## rutile-type RuO2
revPBE results
net magnetization: 0.00 μB/atom

## Al2CuO4 [Fd-3m]
vdW-DF3-opt2 results
net magnetization: 0.14 μB/atom

## W5Si3-type V5Si3
rev-vdW-DF2 results
net magnetization: 0.00 μB/atom

## Fe3P [I-4]
hybrid DFT (HSE06) results
net magnetization: 2.23 μB/atom
measured: saturation moment per atom 1.381 μB (magnetization extrapolated to infinite field and 0 K)

## spinel Cr2CoO4
BLYP results
net magnetization: 0.43 μB/atom
measured: saturation moment per atom 0.0257 μB (spinel)

## WAl4 [Cm]
PBE+D3 results
net magnetization: 0.00 μB/atom

## Cr3Si-type V3Ge
BEEF-vdW results
net magnetization: 0.00 μB/atom

## calcite-type MnCO3
vdW-DF-cx results
remark: in its own antiferromagnetic order
net magnetization: 0.00 μB/atom

## CsTi3Bi5 [P6/mmm]
B3LYP results
net magnetization: 0.00 μB/atom

## GaVNi2 [Fm-3m]
DFT-PBEsol results
net magnetization: 0.00 μB/atom

## NaV2O4 [C2/c]
DFT-PBE results
remark: in its own antiferromagnetic order
net magnetization: 0.00 μB/atom

## 2-MnP4 [P-1]
BEEF-vdW results
net magnetization: 0.00 μB/atom